DFT results

Cs₂Li₄UO₆ (P3̄m1)
functional: r2SCAN
directionally averaged hole effective mass (harmonic mean): 1.512 m0

In3Ga2P2As3 (R3m)
functional: r2SCAN
remark: doubtful: the gap is so narrow that the bands may be inverted
directionally averaged hole effective mass (harmonic mean): 0.082 m0

KLaZrSnO₆ (P4̄2c)
functional: r2SCAN
remark: doubtful
directionally averaged hole effective mass (harmonic mean): 1.625 m0

Cd2Hg2Zn4SeS7 (Pm), +1.5% shear strain between [010] and [001]
functional: r2SCAN
directionally averaged hole effective mass (harmonic mean): 0.355 m0
energy relative to the unstrained structure: 0.278 meV atom⁻¹
shearing stress: 0.255 GPa

Hf₃Sn₂O₁₀ (R3̄m)
functional: PBEsol
directionally averaged hole effective mass (harmonic mean): 1.030 m0

C6H10Cl4N4Pt (P-1), at 1 GPa
functional: MS0
remark: doubtful
directionally averaged hole effective mass (harmonic mean): 4.671 m0

C₁₉H₁₄F₆N₂ (P1̄), pressure: 0.5 GPa
functional: LDA
directionally averaged hole effective mass (harmonic mean): 3.257 m0

SnZrBr₆ (C2/m)
functional: r2SCAN+D3(BJ)
remark: doubtful
directionally averaged hole effective mass (harmonic mean): 0.438 m0

Ag₂MgSiO₄ (I4̄), pressure: 6 GPa
functional: r2SCAN
remark: doubtful
directionally averaged hole effective mass (harmonic mean): 2.453 m0

Sc₄SiO₈ (C2/m)
functional: PBEsol
directionally averaged hole effective mass (harmonic mean): 1.895 m0

KInP₂S₇ (C2), pressure: 0.5 GPa
functional: PBEsol
directionally averaged hole effective mass (harmonic mean): 1.046 m0

3R-WS2 (R3m), +3% shear strain between [1-100] and [11-20]
functional: rev-vdW-DF2
directionally averaged hole effective mass (harmonic mean): 0.677 m0
energy relative to the unstrained structure: 4.751 meV atom⁻¹
shearing stress: 2.818 GPa
expt.: WS2 (single layer, P63/mmc): hole mass = 0.4 m_e (monolayer, film, 110 K, ARPES)

Mg₂AlSbN₄ (Pmn2₁), -1.5% uniaxial deformation along [001]
functional: r2SCAN
directionally averaged hole effective mass (harmonic mean): 1.482 m0
energy relative to the unstrained structure: 1.942 meV atom⁻¹
uniaxial stress (+ tensile, − compressive): -3.122 GPa

hexagonal diamond Si (P6₃/mmc), [112̄0], [0001] shear strain component = +2.25%
functional: mBJ
directionally averaged hole effective mass (harmonic mean): 0.320 m0
expt.: unstrained Si (phase not stated): hole mass = 0.16 m_e (smallest effective mass)

Ag₃TlZrS₄ (P4̄3m)
functional: WC
directionally averaged hole effective mass (harmonic mean): 0.797 m0

CN (Pnnm)
functional: LDA
directionally averaged hole effective mass (harmonic mean): 0.652 m0

LaAlSiO (P6₃mc), pressure: 7.5 GPa
functional: mTASK
directionally averaged hole effective mass (harmonic mean): 0.876 m0

Cd3STe2 (Imm2), -3% biaxial strain in the (001) plane
functional: r2SCAN+rVV10
remark: doubtful
directionally averaged hole effective mass (harmonic mean): 0.220 m0

anosovite-type Ta₃N₅, +1% equibiaxial strain in (100)
functional: WC
directionally averaged hole effective mass (harmonic mean): 0.526 m0

BaSr₂S₃ (C2/c)
functional: PBEsol+SOC
directionally averaged hole effective mass (harmonic mean): 0.533 m0
relative energy E_rel (reference: Immm ordering): -0.419 meV atom⁻¹

As₄S₃Te₃, 2D sheet, +3% in-plane biaxial strain
functional: LDA
directionally averaged hole effective mass (harmonic mean): 0.589 m0
energy relative to the unstrained structure: 10.60 meV atom⁻¹
mean in-plane stress (σxx + σyy)/2 (negative in compression): 2.098 N/m

wolframite-type GaTaO₄, +2% equibiaxial strain in (001)
functional: PBEsol
remark: doubtful
directionally averaged hole effective mass (harmonic mean): 1.845 m0

Sc4SSe3Te2 (R3m)
functional: r2SCAN+D3(BJ)
directionally averaged hole effective mass (harmonic mean): 0.475 m0

C₁₄H₁₂O₈S₄ (P1̄)
functional: rVV10
directionally averaged hole effective mass (harmonic mean): 2.093 m0